Simulation summary

GGA-PBEsol gives Sr2ZnN2 (space group I4/mmm) (+1.5% biaxial strain in the (001) plane) a mean electron effective mass of 0.32 electron masses. r²SCAN gives dolomite CaMgC2O6 (space group R-3) (under biaxial strain of -3% in the (0001) plane, other dimensions fixed) (remark: doubtful) a mean electron effective mass of 2.26 electron masses. rSCAN predicts that HfSiC2 (space group P3m1) (+3% uniaxial deformation along [1-100]) has a mean electron effective mass of 0.34 electron masses. GGA-PBEsol predicts that InP (indium phosphide) (biaxially strained by +0.75% in the (001) plane) has a mean electron effective mass of 0.04 electron masses. When unstrained InP (F-43m) is measured, the electron mass is 0.077 m_e (at Γ). DFT-LDA predicts that geikielite (magnesium titanate) (space group R-3) (remark: doubtful) has a mean electron effective mass of 3.54 electron masses. GGA-PBE predicts that Cs4IBr3 (space group Im-3m) has a mean electron effective mass of 0.31 electron masses. BLYP predicts that CaCN2 (calcium cyanamide) (space group R-3m) has a mean electron effective mass of 0.63 electron masses. optB88-vdW gives rhombohedral perovskite potassium niobate (at a pressure of 4 GPa) a mean electron effective mass of 0.61 electron masses. GGA-PBE predicts that ZnTe (zinc telluride) (biaxially strained by -0.5% in the (110) plane) has a mean electron effective mass of 0.09 electron masses. Measurements on unstrained ZnTe (F-43m) find an electron mass of 0.12 m_e (average weighted mass). r²SCAN predicts that CdTe (cadmium telluride) (-1.5% uniaxial deformation along [001]) has a mean electron effective mass of 0.09 electron masses. In experiments on unstrained CdTe (F-43m), the electron mass is 0.096 m_e. r²SCAN+D3(BJ) gives KCl (potassium chloride) (at a pressure of 2 GPa) a mean electron effective mass of 0.43 electron masses. Experimentally, KCl (Fm-3m) at ambient pressure has an electron mass of 0.92 m_e (polaron, cyclotron resonance). GLLB-SC predicts that c-boron nitride (under biaxial strain of -3% in the (110) plane, other dimensions fixed) has a mean electron effective mass of 0.39 electron masses. DFT-LDA gives NaNCO (space group R3m) (biaxially strained by +1.5% in the (0001) plane) a mean electron effective mass of 0.65 electron masses. DFT-LDA gives B2AsSb (space group R3m) (uniaxial ε_[0001] = +3%, ε⊥ = 0) a mean electron effective mass of 0.29 electron masses. GGA-PBEsol predicts that CaCd2P2 (space group P-3m1) (on the lattice of CaZn2P2) has a mean electron effective mass of 0.42 electron masses. GGA-PBEsol gives InI (indium(I) iodide) (space group Cmcm) (at a pressure of 2 GPa) a mean electron effective mass of 0.15 electron masses. DFT-LDA predicts that CdPbS2 (space group P-4m2) (fixed CdHgS2 cell) has a mean electron effective mass of 0.43 electron masses. MS2 predicts that zinc-blende GaP (space group F-43m) has a mean electron effective mass of 0.33 electron masses. Measurements on it find an electron mass of 0.25 m_e (n-type, cyclotron mass, B along [100], pulsed-field cyclotron resonance). TPSS predicts that rutile SnO2 (space group P42/mnm) (+1.5% biaxial strain in the (001) plane) has a mean electron effective mass of 0.18 electron masses. Experiment gives unstrained SnO2 (P42/mnm) an electron mass of 0.3 m_e (density-of-states). LDA (VWN) gives BaAlGeH (space group P3m1) (-2% biaxial strain in the (0001) plane) a mean electron effective mass of 0.27 electron masses. PBE+D3(BJ) predicts that rock salt barium telluride (biaxially strained by +1% in the (110) plane) (remark: doubtful) has a mean electron effective mass of 0.29 electron masses. GGA-PBEsol gives cristobalite-like boron phosphate (biaxially strained by +3% in the (100) plane) a mean electron effective mass of 0.58 electron masses. PBE+U gives α-NaFeO2-type NaInO2 (space group R-3m) (on the lattice of CuInO2) a mean electron effective mass of 0.24 electron masses. PBE+D3(BJ) gives normal spinel magnesium aluminate a mean electron effective mass of 0.38 electron masses. GGA-PBEsol gives AlAs (aluminum arsenide) a mean electron effective mass of 0.31 electron masses. Experiment gives it an electron mass of 0.34 m_e (300 K, density-of-states, per valley). rSCAN predicts that beta-cristobalite silica (space group I-42d) (biaxially strained by -1% in the (001) plane) has a mean electron effective mass of 0.54 electron masses. As measured, SiO2 (amorphous) has an electron mass of 0.5 m_e (film, tunnelling effective mass, thermally grown thin oxide, Fowler-Nordheim tunnelling). GGA-PBEsol gives cubic lithium bismuthide (space group Fm-3m) a mean electron effective mass of 0.35 electron masses. GGA-PBEsol gives cubic BAs (space group F-43m) (-1.2% biaxial strain in the (111) plane) a mean electron effective mass of 0.30 electron masses. GGA-PBEsol gives NaCl-type sodium iodide a mean electron effective mass of 0.26 electron masses. GGA-PBEsol gives rock salt cesium fluoride (space group Fm-3m) (at a pressure of 1 GPa) a mean electron effective mass of 0.39 electron masses. DFT-LDA gives Rb3VO8 (space group I-42m) a mean electron effective mass of 2.74 electron masses. GGA-PBEsol gives LiBGeO4 (space group I-4) (-0.8% biaxial strain in the (001) plane) a mean electron effective mass of 0.58 electron masses.